DFT results

formula & symmetry & system & functional & remark & result & observed \\
\hline
Ba$_{2}$RuNbO$_{6}$ & No. 123 & - & PW91 & - & magnetic moment 0.14 Bohr magnetons per atom & - \\
Cs$_{2}$CuNbSe$_{4}$ & No. 70 & ε_[001] = +3%, uniaxial & DFT-PBEsol & - & a 5.724 angstrom; b-axis lattice constant 14.30 angstrom; c-axis length 25.92 angstrom; theoretical density 4.622 g/cc; average nearest-neighbour interatomic distance 2.718 angstrom; shortest Se nearest-neighbour distance 2.410 angstrom & Cs2CuNbSe4 (Fddd): a = 5.804, b = 14.486, c = 25.418 Å (293 K, X-ray diffraction, on the paper's own axes) \\
ZnTe & F-43m & - & HSE06@PBE & - & computed direct gap E$_{g}$,dir 1.897 eV & band gap = 2.26 eV \\
NaMnVF$_{6}$ & No. 102 & - & MACE-MPA-0 (machine-learned potential) & without LO-TO splitting & ω$_{max}$(Γ) 534 1/cm & - \\
MnP-type NiSi & No. 62 & ε_[001] = -2%, uniaxial & PET-OMat-S (machine-learned potential) & - & strain-induced change in total energy 1.151 meV per atom; σ$_{uniaxial}$ (tensile > 0) -1.612 GPa & - \\
GaAl$_{3}$N$_{4}$ & No. 6 & ε_[100] = -1%, uniaxial & DFT-PBE & - & conduction-band effective mass 0.27 m_e & - \\
Ta$_{3}$VO$_{10}$ & No. 6 & -1% (001) biaxial strain & DFT-PBE & - & reciprocal of the direction-averaged inverse hole effective mass 2.517 m_e; strain-induced change in total energy 2.457 meV per atom; direction-averaged in-plane stress σ$_{ip}$ (positive for tension) -2.680 GPa & - \\
SiCoGe & No. 189 & - & PET-OMat-S (machine-learned potential) & - & min. optical phonon freq. at Γ (imag. as negative) -114.1 1/cm & - \\